Computed values

Q: What does DFT-PBEsol give for trigonal CdBa2S3 [P-3m1]?
A: The bulk elastic modulus is 55 GPa.

Task: estimate the DFT-HSE06 result for trigonal Na2CsCl3 [P-3m1].
Answer: calculated bandgap 5.91 eV

Experiment gives AgInTe2 (I-42d) a bulk modulus of 34.01 GPa (powder).
Q: What does SevenNet-l3i5 (machine-learned potential) give for orthorhombic AgInTe2 (silver indium telluride) [Pca21]?
A: The bulk elastic modulus is 33 GPa.

Q: What does DFT-r2SCAN give for BaBiO3 [Pm-3m] (at 6 GPa)?
A: The electronic density of states near the Fermi level (within about 0.2 eV) is 0.145 states/eV per atom.

Q: What does r2SCAN+rVV10 give for tetragonal AlGaFe [I4mm] (at a pressure of 6 GPa)?
A: The V/N is 12.0 A^3/atom.

Task: estimate the DFT-PBEsol result for hexagonal Fe6MnGe [P-6m2] (remark: doubtful: the cells may differ in a second way, such as a distortion that only some of them made, so their differences needn't come from the stated change).
Answer: electronic density of states near the Fermi level (within about 0.2 eV) 1.095 states/eV per atom

Task: estimate the HSE06+D3(BJ) result for triclinic C32H34N2O2S2 [P-1] (at a pressure of 3 GPa) (remark: doubtful: the cell isn't fully relaxed).
Answer: lowest optical phonon frequency at Γ (imaginary shown as negative) 49.73 cm⁻¹

Task: estimate the DFT-PBEsol result for cubic In (indium) [Pa-3].
Answer: electronic density of states near the Fermi level (within about 0.2 eV) 0.449 states/eV per atom

Task: estimate the DFT-HSE06 result for orthorhombic PdIrLa [Imma] (+3% equibiaxial strain in (001)).
Answer: V/N 19.5 A^3/atom

Q: What does HSE03 give for cubic RuIrMnTi [F-43m]?
A: The net magnetic moment μ is 1.05 Bohr magnetons per atom.

Task: estimate the DFT-HSE06 result for rhombohedral LiNa4I5 [R-3m] (-2% equibiaxial strain in (11-20)).
Answer: cell length a 4.463 Å, c-axis lattice parameter 54.54 Å, D_calc 3.811 g/cm3, average distance from each atom to its closest neighbor 3.112 Å, distance from sodium to the closest atom in its first coordination shell 3.168 Å and distance from Na to its farthest first-shell neighbor 3.223 Å

Q: What does DFT-PBEsol give for hexagonal ZnMg7 [P-6m2] (-0.5% strain applied along the [1-100] axis)?
A: The strain-induced change in total energy is 0.145 meV per atom and the tension-positive uniaxial stress is -0.346 GPa.